AM05 run on ScInN2 [P3m1], -1.5% uniaxial strain along [1-100] finished: energy relative to the unstrained cell = 1.469 meV/atom, uniaxial stress, positive in tension = -2.037 GPa
r2SCAN meta-GGA run on Ta1 W2 [Cmcm, no. 63] (remark: without LO-TO splitting) finished: highest zone-center phonon = 213 cm-1
HSE06 hybrid DFT run on Eu2HfZrP4 [P2/m] (remark: not the ground state) finished: density of states within about 0.2 eV of the Fermi level = 0.110 states/eV per atom, spin polarisation near the Fermi level = 35.25 %, largest spin moment on one atom = 6.871 μB
DFT-LDA run on Bi2 S1 Sc3 [C2/m, no. 12] finished: volume = 22.3 Å³/atom
r2SCAN+D3(BJ)-ATM run on Ag1 Br6 Li1 Sn2 [R3, no. 146] finished: formation energy = -1.07 eV/atom
HSE12 run on Bi1 Cs2 P1 Sr2 [P4mm, no. 99] finished: computed smallest direct gap = 1.719 eV
r2SCAN meta-GGA run on Hg1 Mg1 O2 [R-3m, no. 166], under 4 GPa finished: lowest optical phonon at the zone centre (negative if imaginary) = 127.9 cm⁻¹
rVV10 run on ZrSn2S2Se4 [P3m1] finished: bulk modulus = 35 GPa
DFT-LDA run on CaO (calcia), under biaxial strain of +0.8% in the (111) plane finished: volume = 13.2 Å³/atom [observed: unstrained CaO (Fm-3m): volume 13.92 Å³/atom (300 K, diffraction)]
r2SCAN meta-GGA run on Ag1 In2 [P4/nmm, no. 129] finished: formation energy = 0.00 eV/atom
r2SCAN+D3(BJ) run on Cl4 S1 Sc4 Se3 [Fmm2, no. 42], under biaxial strain of -1% in the (001) plane finished: longest distance from S to its first shell of neighbours = 2.583 Å, strain normal to the (001) plane = 0.608 %
PET-OMat-S (machine-learned potential) run on Be2 Cd4 Se1 Te5 [P3m1, no. 156] finished: lowest optical phonon at the zone centre (negative if imaginary) = 15.79 cm⁻¹, mean lattice thermal conductivity at 300 K = 2.518 W/(m K), lattice thermal conductivity across the c axis at 300 K = 2.686 W/(m K), lattice thermal conductivity along the c axis at 300 K = 2.180 W/(m K), mean lattice thermal conductivity at 300 K with a single isotope of each element = 2.558 W/(m K)
DFT (PBEsol) run on Cl6 Cs2 Ir1 Rb1 [Fm-3m, no. 225] (remark: without LO-TO splitting) finished: highest zone-center phonon = 349 cm-1
r2SCAN meta-GGA run on β-Si3N4 [P63/m], +1% biaxial strain in the (0001) plane finished: lowest optical phonon at the zone centre (negative if imaginary) = 191.0 cm⁻¹, mean lattice thermal conductivity at 300 K = 202.8 W/(m K), lattice thermal conductivity across the c axis at 300 K = 143.7 W/(m K), lattice thermal conductivity along the c axis at 300 K = 321.1 W/(m K), mean lattice thermal conductivity at 300 K with a single isotope of each element = 213.6 W/(m K) [observed: unstrained Si3N4 (P63/m): thermal conductivity 30 W/(m K) (ceramic, hot-pressed, average of commercial grades), thermal conductivity 69 W/(m K) (in the basal plane, 300 K), thermal conductivity 180 W/(m K) (along c, 300 K)]
DFT (PBEsol) run on Be1 Br2 Cl2 Cu2 [Fmm2, no. 42] finished: formation energy = -0.78 eV/atom
PBEsol+DMFT run on Nb2InC (niobium indium carbide) [R-3m, no. 166] finished: largest lasting moment of a d shell in the paramagnet = 0.091 μB, largest instantaneous moment of a d shell = 1.702 μB, mass enhancement of the quasiparticles = 1.080
PET-OMat-S (machine-learned potential) run on C2 Ge5 Si1 [R3m, no. 160] finished: lowest optical phonon at the zone centre (negative if imaginary) = 58.68 cm⁻¹
r2SCAN meta-GGA run on Cl2 F4 K2 S1 [I4/m, no. 87] (remark: doubtful) finished: electron effective mass = 1.26 m_e
HSE06 hybrid DFT run on V1 W1 [Fd-3m, no. 227] finished: computed band gap = 0.00 eV
r2SCAN+D3(BJ) run on Ge2 S1 Se3 [Cm, no. 8] (remark: without LO-TO splitting) finished: highest zone-center phonon = 411 cm-1
DFT (PBEsol) run on S2 Se2 Sn1 Zn2 [C2, no. 5] finished: formation energy = -0.56 eV/atom
PET-OMAD-S (machine-learned potential) run on S1 Se3 Sr4 [P4/mmm, no. 123] finished: volume = 29.0 Å³/atom
DFT (PBEsol) run on O4 Pd1 Te1 [C2/c, no. 15] (remark: doubtful) finished: mean electronic relative permittivity = 6.693, long-wavelength refractive index (mean over directions) = 2.587
HSE06 hybrid DFT run on Ge1 Si1 Ti2 Y2 [Imma, no. 74] finished: bulk modulus = 96 GPa